Simulation summary

Task: estimate the r²SCAN+rVV10 result for Tl2O (P-3m1).
Answer: D_calc 10.32 g/cm^3, E_hull (compound itself excluded from the hull) -82 meV per atom and cohesive energy 3.20 eV/atom
As measured, Tl2O (R-3m) has a cohesive energy of 2.69 eV per atom (heats of formation). As measured, Tl2O (rhombohedral, R-3m) has a density of 10.36 g/cm³.

Q: What does r²SCAN+rVV10 give for OsBaO5 (R32)?
A: The heat of formation is -1.8 eV/atom.

Q: What does VASP (PBEsol) give for ZnTe, doped with 10^19 cm⁻³ P, grown at 1000 °C with anion share 0.1?
A: The log₁₀ of the free-hole density nh in cm⁻³ is 19.02, the base-10 logarithm of the compensating charge per cubic centimeter is 14.93, the log₁₀ of the solute saturation concentration in cm⁻³ is 20.41 and the thermodynamic supersaturation is -0.759 eV.

Q: What does Quantum ESPRESSO (PBE, equivalent core) give for a surface with HO–Si(NH)–O–Si–H dimers at a strain of +1.5%?
A: The O(1s) core-electron binding energy shift is 0.35 eV, the Si(2p) core-electron binding energy shift at the left atom is 1.92 eV and the ΔEB(Si 2p) of the right atom is 1.22 eV.

Task: estimate the r²SCAN+U result for CoLaO3 (P21/m).
Answer: volume per atom 13 Å3/atom
In experiments on CoLaO3 (Pm-3m), the volume is 11.15 Å³/atom (diffraction).

Q: What does r²SCAN+rVV10 give for the δ-YH2(331) surface?
A: The work function is 2.1 eV.

Task: estimate the r²SCAN+rVV10 result for Ba2Se2S (Cc).
Answer: heat of formation -1.9 eV/atom

Task: estimate the DFT code (LDA) result for a layer of Ga3InAs4 on +0%-strained GaAs, starting with the anion plane (remark: positive if it keeps its carrier in the second material).
Answer: conduction-band discontinuity ΔEC -0.183 eV

Task: estimate the r²SCAN result for Ga3Ni12Mo2Sr2 (R3m).
Answer: D_calc 8.12 g/cm^3, cohesive energy 4.30 eV/atom and density of states at the Fermi level 0.87 per eV per atom

Q: What does r²SCAN give for Pd2HoSi2 (I4/mmm)?
A: The D_calc is 8.57 g/cm^3, the E_hull (compound itself excluded from the hull) is -76 meV per atom and the density of states at the Fermi level is 0.43 per eV per atom.

Task: estimate the RPBE result for the SnMgLa(101) surface (Pnma).
Answer: DFT-RPBE adsorption energy Ead of molecularly adsorbed N2 -1.40 eV

Task: estimate the r²SCAN+rVV10 result for the KH4F5(101) surface (I-42m) (another termination).
Answer: γ_surf 0.7 J/m2

Task: estimate the DFT code (r²SCAN) result for GaAs with 25% AlAs, doped with 10^18.6 cm⁻³ Be, grown at 850 °C with anion share 0.65 and 10^−1 bar of hydrogen, annealed at 400 °C.
Answer: log₁₀ of the free-hole density nh in cm⁻³ 18.60, EA − EV 0.0296 eV, base-10 logarithm of the compensating charge per cubic centimeter 13.72 and thermodynamic supersaturation -0.910 eV

Task: estimate the r²SCAN+rVV10 result for the Ru2CaAs2(001) surface (I4/mmm) (another termination).
Answer: γ_surf 1.0 J/m2

Task: estimate the PBE result for VPS (Immm).
Answer: theoretical energy band gap 0.0 eV

Q: What does r²SCAN+U give for NiSr2O3 (Immm)?
A: The D_calc is 5.53 g/cm^3 and the E_hull (compound itself excluded from the hull) is 46 meV per atom.